r2SCAN+rVV10, averaged at 300 K predicts that monoclinic Ga$_2$OSe$_2$ in Cm has an avg. m$_h$* of 0.65 m0.
a calculation of effective masses (r2SCAN on HSE06+D3's structure, without spin-orbit coupling) predicts that Tl2O in R-3m has an avg. m$_h$* of 0.42 m0, an electron density-of-states effective mass of 0.80 m0, a lightest principal electron mass of 0.15 m0, a m*$_e$ along the heaviest axis of 0.20 m0, an interband spacing to the next-higher band at the electron band edge of 0.24 eV and a valence-band DOS effective mass of 4.67 m0.
r2SCAN+rVV10, averaged at 300 K predicts that ZrNBr in Pmmn has an avg. m$_h$* of 0.83 m0.
a calculation of effective masses (r2SCAN on HSE06's structure, without spin-orbit coupling) gives cubic Ca$_3$SnS$_4$ in Pm$\bar{3}$m an avg. m$_h$* of 0.03 m0, an electron density-of-states effective mass of 0.69 m0, a lightest principal electron mass of 0.24 m0, a m*$_e$ along the heaviest axis of 0.24 m0, an interband spacing to the next-higher band at the electron band edge of 0.00 eV and a valence-band DOS effective mass of 0.03 m0.
a calculation of effective masses (r2SCAN on HSE06's structure, without spin-orbit coupling) predicts that CuHgAlSe3 in Cm has an avg. m$_h$* of 0.65 m0, an electron density-of-states effective mass of 0.08 m0, a lightest principal electron mass of 0.07 m0, a m*$_e$ along the heaviest axis of 0.11 m0, an interband spacing to the next-higher band at the electron band edge of 2.03 eV and a valence-band DOS effective mass of 2.37 m0.
a calculation of effective masses (r2SCAN on HSE06's structure, without spin-orbit coupling) gives tetragonal KMgP in P4/nmm an avg. m$_h$* of 0.96 m0, an electron density-of-states effective mass of 0.24 m0, a lightest principal electron mass of 0.24 m0, a m*$_e$ along the heaviest axis of 0.29 m0, an interband spacing to the next-higher band at the electron band edge of 0.25 eV and a valence-band DOS effective mass of 3.27 m0.
When MoS2 (P63/mmc) is measured, the hole mass is 0.8 m_e (2H, in the basal plane, 20 K, ARPES). When MoS2 (P63/mmc) is measured, the electron mass is 0.85 m_e (approximate, electron-doped surface layer, density of order 1e13 cm-2, ARPES). a calculation of effective masses (r2SCAN on HSE06+D3's structure, without spin-orbit coupling) gives hexagonal MoS$_2$ (molybdenum disulfide) in P6$_3$/mmc an avg. m$_h$* of 0.66 m0, an electron density-of-states effective mass of 1.82 m0, a lightest principal electron mass of 0.49 m0, a m*$_e$ along the heaviest axis of 0.60 m0, an interband spacing to the next-higher band at the electron band edge of 0.99 eV and a valence-band DOS effective mass of 0.68 m0.
r2SCAN+D4, averaged at 300 K gives trigonal AlSiTe$_3$ in P$\bar{3}$1m an avg. m$_h$* of 0.56 m0.
r2SCAN, averaged at 300 K predicts that tetragonal KPb$_2$Ta$_3$O$_{10}$ in P4/mmm has an avg. m$_h$* of 0.77 m0.
r2SCAN+rVV10, averaged at 300 K gives trigonal InSeCl (indium selenide chloride) in P3m1 an avg. m$_h$* of 1.70 m0.
r2SCAN+rVV10, averaged at 300 K predicts that monoclinic InS (indium monosulfide) in C2/m has an avg. m$_h$* of 0.41 m0.
r2SCAN, averaged at 300 K predicts that orthorhombic PbSn$_2$GeS$_4$ in Pmc2$_1$ has an avg. m$_h$* of 0.69 m0.